| crystal | space group | method | result | expt. |
|---|---|---|---|---|
| ε-bismuth(III) oxide | - | DFT-HSE06 | theoretical smallest direct gap 3.27 eV | Bi2O3 (β, tetragonal, P-421c): band gap 2.58 eV |
| CaGa12O19 | P63mc | DFT-HSE06 | theoretical smallest direct gap 3.91 eV; theoretical E_g^SOC 3.91 eV; mass density 5.93 g cm⁻³; formation energy ΔE_cp relative to the most competing phases 34 meV atom⁻¹ | - |
| Sr3LaTa3O13 | P1 | DFT-HSE06 | theoretical smallest direct gap 4.94 eV | - |
| In2MgGe3O10 | Amm2 | DFT-HSE06 | theoretical smallest direct gap 2.40 eV | - |
| K3YH6 | P21/c | DFT-HSE06 | theoretical smallest direct gap 4.01 eV | - |
| Be2Zn2Se3S | C2 | DFT-HSE06 | theoretical smallest direct gap 3.58 eV | - |
| Ta7EuO19 | P6_322 | DFT-HSE06 | theoretical smallest direct gap 2.77 eV | - |
| chalcopyrite magnesium silicon arsenide | - | DFT-HSE06 | theoretical smallest direct gap 1.82 eV; theoretical E_g^SOC 1.77 eV; mass density 3.59 g cm⁻³; formation energy ΔE_cp relative to the most competing phases -13 meV atom⁻¹ | band gap 1.83 eV, optical gap 1.83 eV (at an unstated temperature) |
| MoSi7Se8S7Cl | P1 | optB88-vdW | theoretical smallest direct gap 1.45 eV | - |
| Ga8Sb3Se8 | P-3 | DFT-HSE06 | theoretical smallest direct gap 1.07 eV; theoretical E_g^SOC 0.94 eV | - |
| 9R-silicon carbide | - | HSE06+D3 | theoretical smallest direct gap 4.47 eV; mass density 3.31 g cm⁻³; formation energy ΔE_cp relative to the most competing phases -352 meV atom⁻¹ | SiC (3C, F-43m): smallest direct gap 6.0 eV (298 K); SiC (6H, P63mc): density 3.21 g/cm³ |
| tetragonal SrTiO3 | I4/mcm | DFT-HSE06 | theoretical smallest direct gap 3.39 eV; theoretical E_g^SOC 3.37 eV | band gap 3.26 eV (perovskite, single crystal, 3 K, optical absorption), band gap 3.22 eV (perovskite, single crystal, 8 K, photoluminescence) |